DFT results

Within r²SCAN+D3(BJ), P at the Te position (PTe) in BiSbSe₂Te (R3m, rhombohedral) (1 out of 7) is found to have a lattice parameter a of 4.141 angstrom, a lattice constant c of 29.80 angstrom, an average distance from the impurity site to the 6 nearest atoms of 3.018 angstrom and a volume change per atom of -1.138 %.

Within PBE+D3(BJ), Ti at the Al position (TiAl) in AlBNP (P6̄m2, hexagonal) (+1.5% biaxial strain in the (0001) plane (indexed on the ordered cell), 8.33% Ti doping) is found to have a lattice parameter a of 3.208 angstrom, a lattice constant c of 6.305 angstrom, an average distance from the impurity site to the 3 nearest atoms of 1.900 angstrom and a volume change per atom of -2.200 %.

Br at the S position (BrS) in Hf₂CS (R3̄m, rhombohedral) (1 out of 7) was studied in PBE, where its lattice parameter a equals 3.413 angstrom, its lattice constant c equals 18.27 angstrom, its average distance from the impurity site to the 6 nearest atoms equals 2.801 angstrom and its volume change per atom equals 1.730 %.

Ga₄AlP₄As (Cm, monoclinic) was studied in r2SCAN, where its lattice parameter a equals 6.730 angstrom, its b-axis lattice constant equals 3.885 angstrom and its lattice constant c equals 16.03 angstrom.

P substituting for C in TiTaC2 (R-3m) (1 in 14) was studied in r2SCAN, where its lattice parameter a equals 3.152 angstrom, its lattice constant c equals 15.40 angstrom, its average distance from the impurity site to the 6 nearest atoms equals 2.377 angstrom and its volume change per atom equals 3.340 %.

Within PBE, a film with its surfaces parallel to the (112̄0) planes of Sb (thickness ≈ 11 Å) is found to have a lattice parameter a of 4.585 angstrom, a b-axis lattice constant of 6.341 angstrom, an avg. NN distance rNN of 2.851 angstrom and a thickness excluding van der Waals radii of 8.438 angstrom.

H at the C position (HC) in Na₅C₃N₆ (Im3̄m, cubic) (1 out of 6) was studied in PBE, where its lattice parameter a equals 7.243 angstrom, its average distance from the impurity site to the 2 nearest atoms equals 1.146 angstrom and its volume change per atom equals -1.405 %.

Within LDA, GeSiN₂O (Cc, monoclinic) is found to have a lattice parameter a of 9.096 angstrom, a b-axis lattice constant of 5.616 angstrom, a lattice constant c of 4.964 angstrom and a conventional-cell β of 90.72 deg.

Within r2SCAN, B at the N position (BN) (site 1 of 3) in Hf₅ZrN₆ (hafnium zirconium nitride) (P6̄m2, hexagonal) (B doping level: 5.56%) is found to have a lattice parameter a of 3.156 angstrom, a lattice constant c of 16.32 angstrom, an average distance from the impurity site to the 6 nearest atoms of 2.289 angstrom and a volume change per atom of 1.111 %.

Within LDA, LaCoO₃ (lanthanum cobalt oxide) (R3̄c, rhombohedral) is found to have a lattice parameter a of 5.351 angstrom, a lattice constant c of 12.72 angstrom, a density of 7.767 g/cc, an avg. NN distance rNN of 1.993 angstrom and an avg. distance from La to its 9 NNs of 2.553 angstrom. Experimentally, it has a = 5.444, c = 13.096 Å (trigonal perovskite) and a density of 7280 kg/m³ (298 K, theoretical density from lattice constants).

Al at the Mg position (AlMg) (site 2 of 2) in MgZn₂Te₃ (magnesium zinc telluride) (Cm, monoclinic) (Al doping level: 16.7%) was studied in r2SCAN, where its lattice parameter a equals 16.31 angstrom, its b-axis lattice constant equals 4.397 angstrom, its lattice constant c equals 10.52 angstrom, its average distance from the impurity site to the 4 nearest atoms equals 2.665 angstrom and its volume change per atom equals 0.016 %.

Within r2SCAN, HfTe₂ (hafnium telluride) (Fd3̄m, cubic) is found to have a lattice parameter a of 11.54 angstrom, a density of 7.493 g/cc, an avg. NN distance rNN of 2.897 angstrom and a shortest interatomic distance d_min of 2.897 angstrom.

Zr at the Hf position (ZrHf) (next to 1 C and 5 N) in Hf₄CN₃ (C2/m, monoclinic) (Zr doping level: 6.25%) was studied in r2SCAN, where its lattice parameter a equals 10.67 angstrom, its b-axis lattice constant equals 3.215 angstrom, its lattice constant c equals 5.574 angstrom, its average distance from the impurity site to the 6 nearest atoms equals 2.307 angstrom and its volume change per atom equals 0.322 %.

Mn at the Re position (MnRe) in Re-Al compound Re₂Al (I4/mmm, tetragonal) (1 out of 18) was studied in PBEsol, where its lattice parameter a equals 2.962 angstrom, its lattice constant c equals 9.556 angstrom, its average distance from the impurity site to the 14 nearest atoms equals 2.781 angstrom and its volume change per atom equals -0.904 %.

Within PBEsol, galena (PbS) (Fm-3m) is found to have a lattice parameter a of 5.897 angstrom. Experiment gives it a = 5.935 Å.

Nb at the Ta position (NbTa) in Hf₃TaSe₇Te (P3m1, trigonal) (1 out of 4) was studied in rVV10, where its lattice parameter a equals 3.751 angstrom, its lattice constant c equals 25.23 angstrom, its average distance from the impurity site to the 6 nearest atoms equals 2.691 angstrom and its volume change per atom equals 0.026 %.

Cd substituting for In in InAlSb2 (P-4m2) (under -2.25% of biaxial strain in the (001) plane, 25% Cd) was studied in PBEsol, where its lattice parameter a equals 4.372 angstrom, its lattice constant c equals 6.511 angstrom, its average distance from the impurity site to the 4 nearest atoms equals 2.751 angstrom and its volume change per atom equals 0.272 %.

Within PBEsol, Pb at the Al position (PbAl) in LiAlO₂ (lithium aluminum oxide) (P3m1, trigonal) (1 out of 9) is found to have a lattice parameter a of 3.072 angstrom, a lattice constant c of 5.218 angstrom, an average distance from the impurity site to the 4 nearest atoms of 2.488 angstrom and a volume change per atom of 7.104 %.

Within PBEsol, TiNiSi₂ (titanium nickel silicide) (Pmn2₁, orthorhombic) is found to have a lattice parameter a of 3.784 angstrom, a b-axis lattice constant of 5.434 angstrom, a lattice constant c of 4.940 angstrom, a density of 5.320 g/cc, an avg. NN distance rNN of 2.399 angstrom and a shortest interatomic distance d_min of 2.344 angstrom.

Within PBE, a sheet of BiSbI6 is found to have a lattice parameter a of 7.746 angstrom, an avg. NN distance rNN of 3.068 angstrom, a thickness excluding van der Waals radii of 3.611 angstrom and an avg. distance from I to its 2 NNs of 3.090 angstrom.

HgSO₄ (Pmn2₁, orthorhombic) was studied in PBEsol, where its lattice parameter a equals 6.564 angstrom, its b-axis lattice constant equals 4.820 angstrom, its lattice constant c equals 4.871 angstrom, its density equals 6.392 g/cc, its avg. NN distance rNN equals 1.612 angstrom and its shortest interatomic distance d_min equals 1.481 angstrom. In the lab, it shows a = 6.572, b = 4.778, c = 4.812 Å (diffraction, on the paper's own axes) and a density of 6.47 g/cm³ (orthorhombic, 298 K).

NbSiAs (P4/nmm, tetragonal) was studied in r2SCAN, where its lattice parameter a equals 3.502 angstrom and its lattice constant c equals 7.915 angstrom. When NbSiAs (P4/nmm) is measured, a = 3.491, c = 7.899 Å.

Within PBEsol, MgZn5S4Te2 (P3m1) is found to have a lattice parameter a of 3.969 angstrom and a lattice constant c of 19.86 angstrom.

Within r2SCAN, Sn at the Bi position (SnBi) in Th-Bi compound Th₅Bi₃ (P6₃/mcm, hexagonal) (Sn doping level: 8.33%) is found to have a lattice parameter a of 9.517 angstrom, a lattice constant c of 6.529 angstrom, an average distance from the impurity site to the 11 nearest atoms of 3.450 angstrom and a volume change per atom of 0.115 %.

chalcopyrite CuAlTe₂ was studied in PBE, where its lattice parameter a equals 6.103 angstrom and its lattice constant c equals 12.09 angstrom. As measured, it has a = 5.976, c = 11.8 Å (chalcopyrite, 298 K).

ordered Ge₀.₇₅Si₀.₂₅O₂ (C2, monoclinic) was studied in PBE, where its lattice parameter a equals 7.205 angstrom, its b-axis lattice constant equals 7.196 angstrom, its lattice constant c equals 7.203 angstrom, its density equals 3.326 g/cc, its avg. NN distance rNN equals 1.709 angstrom and its conventional-cell β equals 90.10 deg.

Zn₃S₂Se (R3, rhombohedral) was studied in PBEsol, where its lattice parameter a equals 6.659 angstrom, its lattice constant c equals 18.94 angstrom, its density equals 4.647 g/cc, its avg. NN distance rNN equals 2.337 angstrom and its avg. distance from Se to its 4 NNs equals 2.417 angstrom.

Within PBEsol, PdAu2Ag (P2/m) is found to have a lattice parameter a of 4.872 angstrom, a b-axis lattice constant of 2.870 angstrom, a lattice constant c of 4.888 angstrom and a conventional-cell β of 108.5 deg.

Within LDA, a 2D sheet of NbSe₂ (niobium selenide) (in-plane strain εxx = εyy = -0.75%) is found to have a lattice parameter a of 3.374 angstrom and a thickness excluding van der Waals radii of 3.343 angstrom.

W at the Zr position (WZr) in ordered Hf₀.₆Zr₀.₄N (C2/m, monoclinic) (1 out of 6) was studied in r2SCAN, where its lattice parameter a equals 5.549 angstrom, its b-axis lattice constant equals 3.204 angstrom, its lattice constant c equals 13.23 angstrom, its average distance from the impurity site to the 6 nearest atoms equals 2.279 angstrom and its volume change per atom equals -1.101 %.

K at the Na position (KNa) in Na-Th compound NaTh₃ (Pm3̄m, cubic) (1 out of 8) was studied in r2SCAN, where its lattice parameter a equals 5.042 angstrom, its average distance from the impurity site to the 12 nearest atoms equals 3.625 angstrom and its volume change per atom equals 1.052 %.

Mn at the Rh position (MnRh) in delafossite CuRhO₂ (R3̄m, rhombohedral) (1 out of 7) was studied in PBEsol, where its lattice parameter a equals 3.050 angstrom, its lattice constant c equals 17.04 angstrom, its average distance from the impurity site to the 6 nearest atoms equals 2.013 angstrom and its volume change per atom equals -0.819 %.